Calculations on Sn2MgS3 in P-3m1 with PET-MAD-S 1.6 (machine-learned potential) yield an average volume per atom of 22.4 Å³ per atom. With DFT (LDA), we obtain for Cu2ScCaSi2 in P-3m1 an average volume per atom of 16.6 Å³ per atom. Calculations on HfCu2P2 in P-3m1 (at 4 GPa) with r2SCAN-L yield an average volume per atom of 14.9 Å³ per atom. When TiSe (Pnma) is measured, the volume is 17.56 Å³/atom (diffraction). Calculations on TiSe in Pnma with DFT (PBEsol) yield an average volume per atom of 16.8 Å³ per atom. Calculations on GaPd2La in P63/mmc with DFT (r2SCAN) yield an average volume per atom of 20.6 Å³ per atom. With DFT (r2SCAN), we obtain for Pb2SiGe3 in Cm (at 4 GPa) an average volume per atom of 26.0 Å³ per atom. Calculations on Ga2InP3 in P3m1 (under biaxial strain of +1.6% in the (0001) plane) with DFT (r2SCAN) yield an average volume per atom of 22.6 Å³ per atom. With DFT (PBEsol), we obtain for Al2GaN3 in P3m1 (under biaxial strain of +1% in the (0001) plane) an average volume per atom of 11.0 Å³ per atom. With BEEF-vdW, we obtain for TiMoZrTe6 in R3 an average volume per atom of 29.2 Å³ per atom. Calculations on Ge2SiC in P-4m2 (uniaxially strained by +2.25% along [110]) with GFN1-xTB (tight binding) yield an average volume per atom of 18.1 Å³ per atom. Calculations on Pt5Mn in Cmmm with r2SCAN+rVV10 yield an average volume per atom of 14.9 Å³ per atom. With DFT (r2SCAN), we obtain for Pb7Si3C4 in R3m an average volume per atom of 22.5 Å³ per atom. Calculations on ordered InP0.2As0.2Sb0.6 in Imm2 (at 1 GPa) with rev-vdW-DF2 yield an average volume per atom of 31.6 Å³ per atom. With optB86b-vdW, we obtain for NiCuTe in F-43m (-2% biaxial strain in the (001) plane) an average volume per atom of 16.5 Å³ per atom. Calculations on AlPt5Si in P4/mmm with PET-OMat-S (machine-learned potential) yield an average volume per atom of 15.4 Å³ per atom. With HISS, we obtain for AlYO2S in P4mm an average volume per atom of 14.4 Å³ per atom. When WO3 (P21/c) is measured, the volume is 13.22 Å³/atom (diffraction). Calculations on orthorhombic WO3 in Pbcn with DFT (r2SCAN) yield an average volume per atom of 13.5 Å³ per atom. With DFT (LDA), we obtain for GaCl2I in C2/m (at 3 GPa) an average volume per atom of 26.1 Å³ per atom. Calculations on Na2N3I in P4/mbm with DFT (r2SCAN) yield an average volume per atom of 18.8 Å³ per atom. Calculations on RhMo2Nb2Ta in I4mm (at 8 GPa) with DFT (PBEsol) yield an average volume per atom of 15.6 Å³ per atom. Experimentally, unstrained PbCsBr3 (Pnma) has a volume of 39.66 Å³/atom (293 K, diffraction). With DFT (LDA), we obtain for PbCsBr3 in I4/mcm (under biaxial strain of -0.8% in the (110) plane) an average volume per atom of 36.6 Å³ per atom. With DFT (r2SCAN), we obtain for GaB4As5 in Cm an average volume per atom of 15.3 Å³ per atom. With PET-MAD-S 1.6 (machine-learned potential), we obtain for BGa4P4Sb in R3m an average volume per atom of 19.9 Å³ per atom. Calculations on ordered PtSe1.5Te0.5 in P3m1 (uniaxially strained by -1% along [1-100]) with optB88-vdW yield an average volume per atom of 23.1 Å³ per atom.